Simulation summary

formula, symmetry, system, theory, remark, result, experimental value
ordered Mg0.5Zn0.5F2, "Cmmm, No. 65", "ε_[010] = -1.6%, uniaxial", DFT-LDA, -, unit-cell edge length a 6.471 Å; cell length b 6.402 Å; c lattice constant 3.071 Å; density ρ 4.326 g/cm3; avg. NN distance r_NN 1.954 Å; d_min(Mg–first shell) 1.926 Å, -
Ga2Te3, -, sheet, PBE+D4, -, formation energy from the elements -0.11 eV atom⁻¹, -
Hf2ZrS4Se2, -, "two-dimensional (2D) nanosheet, uniaxial strain of +3.2% parallel to the shortest primitive vector, no Poisson relaxation", r2SCAN meta-GGA, -, ionization energy 6.50 eV, -
ZrTiN2Br2, "Pmm2, No. 25", -, DFT-LDA, -, lowest zone-centre optic mode frequency (negative when imaginary) 56.58 1/cm, -
HfCoNiSi2, I-4m2, +2.4% shear strain between [001] and [110], DFT (PBE), -, magnetization M 0.15 μB/atom, -
ordered Sn0.25Ge0.75Se, -, "two-dimensional (2D) nanosheet, strained -1.6% along both in-plane axes", PBE+SOC, -, calculated E_g^dir 1.016 eV, -
2H-WSe2, P63/mmc, -2.4% uniaxial strain along [0001], PBE+D3(BJ), -, unit-cell edge length a 3.286 Å; c lattice constant 12.48 Å; density ρ 9.723 g/cm3; avg. NN distance r_NN 2.533 Å; d_min(Se–first shell) 2.533 Å; longest Se–X distance (X = first-shell neighbor) 2.533 Å, "unstrained WSe2 (P63/mmc): a = 3.277, c = 12.947 Å (X-ray diffraction), density 9.2 g/cm³"
Si4Ge2As3P3, -, sheet, HSE06@PBE, -, calculated band gap E_g 2.34 eV, -
KVTeO4, P63, -, r2SCAN meta-GGA, -, maximum local spin moment 1.780 μB, -
Sr2ZrMnO6, "P4/mmm, No. 123", -, CHGNet 0.3.0 (machine-learned potential), -, bulk modulus B_0 134 GPa, -
ordered GaSe0.5S0.5, -, two-dimensional (2D) nanosheet, PBE+D3(BJ), doubtful, electron affinity 3.69 eV, -
LiFePO4, R-3, -, LDA+U, not the ground state, maximum local spin moment 3.713 μB, "LiFePO4 (olivine, orthorhombic, Pnma): ordered moment 4.09 μB (for Fe, quoted from earlier work)"